Simulation summary

When InGaSb2 (space group P3m1) (-1% biaxial strain in the (0001) plane) is calculated with PBE, the V/N is 32.7 A^3/atom. We ran PBE on tetragonal ordered Ga0.6Al0.4As0.6Sb0.4 (space group I-4m2) (+1.5% [110] uniaxial strain) and found that its lattice parameter a is 4.227 angstrom, its cell parameter along the c axis is 29.48 angstrom, its crystallographic density Dx is 4.612 g/cc, its average nearest-neighbor distance is 2.552 angstrom, its minimum distance from As to its nearest neighbors is 2.526 angstrom and its first-shell As bond distance (max.) is 2.531 angstrom. We ran rVV10 on hexagonal GaN (space group P6_3/mmc) (under an applied pressure of 3 GPa) and found that its calculated Eg (direct) is 1.446 eV. Experiment gives GaN (2H, P63mc) at ambient pressure a band gap of 3.4 eV. We ran HSEsol on a 2D sheet of MoSSe and found that its calculated band-gap energy is 2.11 eV. We ran PET-MAD-S 1.6 (machine-learned potential) on monoclinic ordered Ga0.5Al0.5P0.875Sb0.125 (space group Pm) and found that its E_f is -0.56 eV per atom. We ran PET-MAD-S 1.6 (machine-learned potential) on orthorhombic ordered Si0.5Ge0.5 (space group Imm2) (-0.8% [100] uniaxial strain) and found that its V/N is 21.3 A^3/atom. When La2CdSnO6 (space group P21/c) (+2.4% shear strain between [100] and [010]) is calculated with PBEsol, the strain energy is 1.320 meV per atom and the shear stress τ is 1.262 GPa. When monoclinic Ba2LaTaO6 (space group C2/m) is calculated with r2SCAN+rVV10 (remark: doubtful), the hole eff. mass (directional harmonic avg.) is 1.813 m0. We ran LDA on tetragonal ordered Hf0.75Zr0.25O2 (space group P-4m2) (biaxially strained by +1.2% in the (001) plane) and found that its CBM effective mass is 0.83 m0. When tetragonal MnFeNi6 (space group P4/mmm) ((001) plane strained biaxially by -3.6%, remaining dimensions unchanged) is calculated with LDA, the total magnetic moment per atom is 1.08 μB per atom. We ran WC on a sheet of WSeTe and found that its hole eff. mass (directional harmonic avg.) is 0.546 m0. We ran MACE-MPA-0 (machine-learned potential) on tetragonal Ba2CuTeO6 (space group I4/mmm) (remark: doubtful: it relaxed to a cell whose proportions differ from the given one's by over 8%) and found that its V/N is 14.5 A^3/atom. Measurements on Ba2CuTeO6 (I4/m) find a volume of 13.50 Å³/atom (diffraction). When hexagonal ZrSiC2 (space group P6_3mc) is calculated with PBE, the crystallographic density Dx is 4.434 g/cc, the average nearest-neighbor distance is 1.984 angstrom, the lattice parameter a is 3.314 angstrom, the cell parameter along the c axis is 11.29 angstrom and the Zr-site bond length averaged over the 4 nearest neighbours is 2.154 angstrom. We ran PBE on trigonal Ga2AlAs3 (space group P3m1) and found that its E_f is -0.39 eV per atom. We ran PBEsol on orthorhombic Pd2Si (space group Pnnm) (under an applied pressure of 5 GPa) and found that its V/N is 14.0 A^3/atom. Measurements on Pd2Si (P-62m) at ambient pressure find a volume of 13.94 Å³/atom (diffraction). When tetragonal TaMoN2 (space group P4/mmm) is calculated with PBE, the V/N is 10.4 A^3/atom.